{"formula": "TaCo2", "sg": "I4/mmm", "case": "at 9 GPa", "xc": "DFT-r2SCAN", "remark": "doubtful", "volume [Å³/atom]": 12.8, "measured": "TaCo2 (Fd-3m) at ambient pressure: volume = 12.59 Å³/atom (diffraction)"}
{"formula": "tetragonal SnHfSr2O6", "sg": "P4/m, no. 83", "xc": "DFT-PBE", "remark": "without LO-TO splitting", "highest zone-center phonon [cm-1]": 743}
{"formula": "rhombohedral GaInSe2", "sg": "R3m, no. 160", "xc": "DFT-PBE", "remark": "doubtful: it includes the strain energy of another functional's geometry", "formation energy [eV/atom]": -0.52}
{"formula": "SiO2", "sg": "P1", "xc": "BLYP+D4", "volume [Å³/atom]": 17.1, "measured": "volume = 14.74 Å³/atom (diffraction)"}
{"formula": "monoclinic SnSi5Ge6", "sg": "Pm, no. 6", "xc": "PET-OMat-S (machine-learned potential)", "formation energy [eV/atom]": 0.05}
{"formula": "rhombohedral PbGePAs", "sg": "R3m, no. 160", "xc": "DFT (LDA)", "calculated smallest direct gap [eV]": 0.257}
{"formula": "fluorite-type MgF2", "xc": "PET-OMAD-S (machine-learned potential)", "remark": "without LO-TO splitting", "highest zone-center phonon [cm-1]": 394, "measured": "MgF2 (rutile, P42/mnm): highest zone-centre phonon = 511.2 cm⁻¹ (single crystal, 300 K, Raman spectroscopy)"}
{"formula": "tetragonal Mg4AsI5", "sg": "I4/mmm, no. 139", "xc": "PBE+D3(BJ)", "formation energy [eV/atom]": -1.01}
{"formula": "trigonal MoW2TaS8", "sg": "P3m1, no. 156", "case": "[1-100] axis strained uniaxially by +1.5%", "xc": "r2SCAN+D3(BJ)", "lattice constant a [Å]": 3.241, "lattice constant c [Å]": 24.58, "density [g/cm³]": 6.756, "mean distance to the nearest neighbour [Å]": 2.419, "shortest distance from S to its first shell of neighbours [Å]": 2.408, "longest distance from S to its first shell of neighbours [Å]": 2.452}
{"formula": "CuZnS2", "sg": "P3m1", "xc": "DFT-r2SCAN", "remark": "without LO-TO splitting", "highest zone-center phonon [cm-1]": 327}
{"formula": "Ni2HfTiO6", "sg": "R3", "case": "+1.6% biaxial strain in the (0001) plane, other dimensions held", "xc": "DFT-r2SCAN", "magnetic moment [μB/atom]": 0.40}
{"formula": "CuInO2", "sg": "P4mm", "xc": "TPSS", "density of states within about 0.2 eV of the Fermi level [states/eV per atom]": 0.366, "mean Fermi velocity [10⁵ m/s]": 4.949}